Calculated properties

[PBE] TaNb3As3P in P1: average volume per atom = 17 Å^3/atom
[PBEsol] ScAl3O6 in R3: modulus of rigidity (Hill average) = 120.0 GPa, VRH-averaged elastic modulus E = 304.3 GPa, C11 = 411.4 GPa, C12 = 171.9 GPa, C13 = 115.8 GPa, C33 = 355.3 GPa
[PBE] MnP-type chromium monoarsenide: average volume per atom = 16 Å^3/atom [experimental value: volume = 15.57 Å³/atom (diffraction)]
[PBE] Au2Ti(001) surface in #139, 12.7 Å film: calculated E_gap = 0.0 eV
[PBEsol] MoZrN2 in #187: electronic DOS in a window of about ±0.2 eV centered on the Fermi energy = 0.256 states/eV per atom, average Fermi velocity = 2.565 10⁵ m/s, modulus of rigidity (Hill average) = 179.2 GPa, VRH-averaged elastic modulus E = 448.5 GPa, C11 = 518.7 GPa, C12 = 174.9 GPa
[LDA] CuPt-ordered GaInP2 in #160, neutral gallium-site vacancy (V_Ga), 28-atom cell, from the pure elements (remark: doubtful: it includes the strain energy of another functional's geometry): defect formation energy = 3.5 eV
[MACE-MPA-0+D3(BJ) (machine-learned potential)] 3R-molybdenum(IV) sulfide, nanosheet, 2 layers: cleaving energy = 0.6 J m⁻²
[LDA] ReMoS4 in #6, nanosheet, 2 layers: electronic DOS in a window of about ±0.2 eV centered on the Fermi energy = 0.475 states/eV per atom
[MACE-MPA-0 (machine-learned potential)] Ca3PI3 in #221, neutral phosphorus-site vacancy (V_P), 28-atom cell, from the pure elements: defect formation energy = 2.4 eV
[SevenNet-l3i5 (machine-learned potential)] Ni3PtCo2Si6 in #6, neutral cobalt on the silicon site (Co_Si) (site 2 of 6), 24-atom cell, from the pure elements: defect formation energy = 0.6 eV
[LDA] germanium carbide in #187: calculated widest band gap in the vicinity of the Fermi level = 0.567 eV, calculated E_LUMO − E_HOMO = 0.567 eV
[LDA] ZnBaAsF(100) surface in #129, 8.4 Å film: electron affinity = 2.9 eV
[LDA] Al2NP in #160: ΔE_f = -0.9 eV atom⁻¹
[PBEsol] Fe2MoB4(001) surface in #71, 6.3 Å film: magnetic moment = 0.5 μB/atom
[r2SCAN] graphite (carbon) in #194, nanosheet, 2 layers: E_vac − E_F = 4.3 eV [experimental value: C (graphene monolayer, P63/mmc): work function = 4.65 eV (monolayer, ultraviolet photoemission spectroscopy)]
[PBEsol] RuNi in R-3m: cell length a = 2.587 Å, unit-cell edge length c = 12.44 Å, ρ_calc = 11.04 g/cm3, average nearest-neighbour interatomic distance = 2.556 Å, shortest interatomic contact = 2.556 Å
[HSE06@PBE] ZnCdSe2(11-20) surface in #160, 8.4 Å film: calculated minimum vertical band gap = 2.356 eV [experimental value: bulk ZnCdSe2 (alloy, F-43m): band gap = 2.1 eV (experimental value quoted from Adachi's 2009 compilation)]
[PBEsol] Si2N2O in Cmc21, Ga substituting for Si, 8.33% Ga: cell length a = 9.015 Å, lattice constant b = 5.552 Å, unit-cell edge length c = 4.914 Å, ⟨d⟩ from the doped site to its 4 NNs = 1.867 Å, change in cell volume per atom = 2.469 %
[PBEsol] CaMgC2N4 in C2/m, (010) surface, 8.6 Å film: electron affinity = 1.6 eV
[PET-OMat-S (machine-learned potential)] Ni6CoFe in #123, neutral nickel-site vacancy (V_Ni) (next to 2 Co, 2 Fe and 8 Ni), 32-atom cell, from the pure elements: defect formation energy = 1.7 eV
[PBE] ZrTaB2 in R-3m, neutral Ta interstitial, 28-atom cell: electronic DOS in a window of about ±0.4 eV centered on the Fermi energy = 0.310 states/eV per atom
[PBE] WIrO5(110) surface in #38, 6.8 Å film: electronic DOS in a window of about ±0.2 eV centered on the Fermi energy = 0.378 states/eV per atom
[PBE] chalcopyrite AgInSe2 in I-42d: cell length a = 6.196 Å, unit-cell edge length c = 12.07 Å, ρ_calc = 5.454 g/cm3, average nearest-neighbour interatomic distance = 2.654 Å, mean separation ⟨d⟩ between selenium and its 4 closest neighbors = 2.660 Å [experimental value: a = 6.1, c = 11.7 Å (chalcopyrite, x-ray diffraction), density = 5.81 g/cm³ (chalcopyrite, X-ray)]
[PBE] CoMoSi(110) surface in #216, 9.8 Å film: E_vac − E_F = 4.7 eV
[PBEsol] lanthanum yttriate(11-20) surface in #156, 3.8 Å film: calculated minimum vertical band gap = 3.200 eV
[r2SCAN] PdPtTi2Si2 in #31: ΔE_f = -1.0 eV atom⁻¹
[MACE-MPA-0 (machine-learned potential)] zinc-blende CdSe in F-43m, Cl substituting for Se, 1 in 16: substitution energy E_sub = -0.1 eV
[PBE] brookite titania(010) surface in #61, 13.9 Å film: electron affinity = 5.5 eV [experimental value: TiO2 (phase not stated): electron affinity = 4.2 eV (approximate, solar cell photoanode)]
[MACE-MPA-0+D3(BJ) (machine-learned potential)] magnesium orthogermanate in #122: bulk elastic modulus = 82 GPa [experimental value: Mg2GeO4 (phase not stated): bulk modulus = 179 GPa]
[PBE] wurtzite magnesium telluride(10-10) surface in #186, 16.0 Å film: specific surface energy = 0.3 J m⁻²
[rev-vdW-DF2] CSi3 in #156, arsenic atom occupying a silicon lattice site (As_Si) (next to 1 C), 1 in 27: electronic DOS in a window of about ±0.4 eV centered on the Fermi energy = 0.200 states/eV per atom
[PBE] GaAlLa2O6 in #12: average volume per atom = 12 Å^3/atom